At the r²SCAN level, AlGa2N3 (P3m1) shows a ΔE$_{f}$ of -0.96 eV/atom. According to GGA-PBE, InB2N2As (Cm) (on the lattice of InB2N2P) has a computed minimum direct band gap of 0.534 eV. At the HSE06@PBE level, Cd2SSe (P3m1) (at 1 GPa) shows a computed minimum direct band gap of 1.651 eV. According to r²SCAN, chalcopyrite CuGaSe$_{2}$ has an atomic volume of 21.8 Å³ per atom. Experiment gives it a volume of 21.76 Å³/atom (293 K, diffraction). According to GGA-PBEsol, PdSe (P42/m) has a ΔE$_{f}$ of -0.33 eV/atom. According to LDA (VWN), Ag (Fm-3m) (remark: doubtful: it includes the strain energy of another functional's geometry) has a relative total energy (P63/mmc phase taken as zero) of -1.99 meV per atom. At the HSE03 level, a freestanding sheet of S2 Sn1 shows a computed minimum direct band gap of 2.454 eV. According to GGA-PBEsol, NiAs-type MoN (+0.75% uniaxial strain parallel to [1$\bar{1}$00]) has a unit-cell parameter a of 2.843 Å, a c-axis lattice parameter of 5.626 Å, a mass density of 9.320 g/cm³, a ⟨d$_{NN}$⟩ of 2.158 Å, a shortest Mo–X distance (X in the first shell) of 2.158 Å and a longest Mo bond length in the first coordination shell of 2.160 Å. In the lab, unstrained MoN (hexagonal) shows a density of 9.2 g/cm³ (298 K). According to MACE-MPA-0 (machine-learned potential), Co2 Fe3 Pd7 (P$\bar{4}$m2, tetragonal) (remark: without LO-TO splitting) has a highest phonon wavenumber at q = 0 (without LO–TO splitting) of 212 cm⁻¹. At the PBE+D3(BJ) level, Cl1 N1 Zn2 (P3m1, trigonal) (biaxially strained by +1% in the (0001) plane) shows a unit-cell parameter a of 3.478 Å, a c-axis lattice parameter of 6.430 Å, a mass density of 4.442 g/cm³, a ⟨d$_{NN}$⟩ of 2.061 Å, a shortest N–X distance (X in the first shell) of 1.885 Å and a longest N bond length in the first coordination shell of 2.024 Å. According to GGA-PBEsol, Ag3 Ga3 Ta1 Y1 (P$\bar{4}$m2, tetragonal) (biaxially strained by +1% in the (110) plane) has an atomic volume of 18.1 Å³ per atom. At the rigid-ion Morse (force field) level, ordered Zr$_{0.5}$Ti$_{0.5}$O$_{2}$ (I$\bar{4}$m2, tetragonal) (+1.5% uniaxial strain parallel to [001]) shows a lowest zone-centre optic mode frequency (negative when imaginary) of 211.7 cm⁻¹. According to LDA, Bi3SbTe6 (R3m) (-1.5% biaxial strain in the (0001) plane, other dimensions held) has a ΔE vs. the undeformed cell of 4.866 meV per atom and an average in-plane stress (σ$_{xx}$ + σ$_{yy}$)/2 (tensile > 0) of -1.665 GPa. At the PBE+U level, pyrochlore Hg$_{2}$Ni$_{2}$OF$_{6}$ shows a total magnetic moment per atom of 0.00 Bohr magnetons per atom. According to optB88-vdW, Al1 As2 In2 Sb1 (Imm2, orthorhombic) has a ΔE$_{f}$ of -0.23 eV/atom. According to WC, cubic perovskite KNbO$_{3}$ (remark: doubtful: it includes the strain energy of another functional's geometry) has a relative total energy (Amm2 phase taken as zero) of 7.39 meV per atom. At the GGA-PBEsol level, Al1 C1 Mn3 (Pm$\bar{3}$m, cubic) shows an atomic volume of 10.6 Å³ per atom. According to HSEsol, I3 Pb1 Tl1 (Cmcm, orthorhombic) (under +4.5% shear between [001] and [100]) has a computed energy gap of 2.81 eV. When unstrained I3 Pb1 Tl1 (Cmcm) is measured, the band gap is 2.3 eV. According to GGA-PBE, SnSi3O8 (C2) has a ΔE$_{f}$ of -2.43 eV/atom. At the GGA-PBEsol level, a freestanding sheet of Bi1 Sb5 Se9 shows a unit-cell parameter a of 6.961 Å, a ⟨d$_{NN}$⟩ of 2.818 Å, a thickness d from the bottommost to the topmost atom of 6.866 Å, a shortest Se–X distance (X in the first shell) of 2.756 Å and a longest Se bond length in the first coordination shell of 2.999 Å. At the GGA-PBEsol level, TaNbCo6 (P4/mmm) (-0.8% biaxial strain in the (001) plane) shows a computed energy gap of 0.00 eV. According to PET-MAD-S 1.6 (machine-learned potential), Pd1 Si2 Ti1 (Pmc2$_{1}$, orthorhombic) (biaxially strained by -2% in the (010) plane) has an atomic volume of 14.5 Å³ per atom. According to rev-vdW-DF2, tetragonal HfO$_{2}$ has an atomic volume of 10.9 Å³ per atom. As measured, HfO2 (P21/c) has a volume of 11.53 Å³/atom (diffraction). According to r²SCAN, Pb3Zr2TiO9 (Pm) (+0.8% biaxial strain in the (010) plane) has a longest Zr bond length in the first coordination shell of 2.298 Å and an out-of-plane strain normal to (010) of -0.592 %.